Computed values

Crystal  Space group  Case  Method  Remark  Result  experiment
Ga4AlP2Sb3  R3m  -  DFT-r2SCAN  -  enthalpy of formation -0.30 eV per atom  -
hexagonal close-packed V  -  -  MEAM (force field)  doubtful: it relaxed to a cell whose proportions differ from the given one's by over 8%  mean atomic volume 14.0 Å³/atom  V (Im-3m): volume = 13.86 Å³/atom (diffraction)
Sc-Ta-Al compound ScTa2Al4  I4/mmm, #139  -  DFT-PBEsol  -  mean atomic volume 17.4 Å³/atom  -
cesium rubidium bromide (Cs2RbBr3)  P-3m1, #164  -  AM05  doubtful: it includes the strain energy of another functional's geometry  enthalpy of formation -1.82 eV per atom  -
silver bismuth oxide (AgBiO2)  C2/m, #12  -  DFT-HSE06  -  theoretical bandgap 2.50 eV  -
La-Pt-Au compound La2PtAu  R3m, #160  -  DFT-PBEsol  -  lowest q = 0 optical phonon frequency ν_opt (minus sign if imaginary) 68.80 cm⁻¹; phonon-limited basal-plane resistivity at room temperature 31.10 uOhm cm; 300 K lattice-scattering resistivity along c 39.07 uOhm cm; electron-phonon mass enhancement parameter λ 0.288; electronic MFP λ_e (T = 300 K) 7.542 nm  -
CsIF6  R-3, #148  +2% biaxial strain in the (10-10) plane, other dimensions held  PET-MAD-S 1.6 (machine-learned potential)  -  strain energy 1.532 meV per atom; average in-plane stress (σ_xx + σ_yy)/2 (tensile > 0) 0.603 GPa  -
WSiC2  Pmc21, #26  -  DFT-PBEsol  -  bulk elastic modulus 243 GPa  -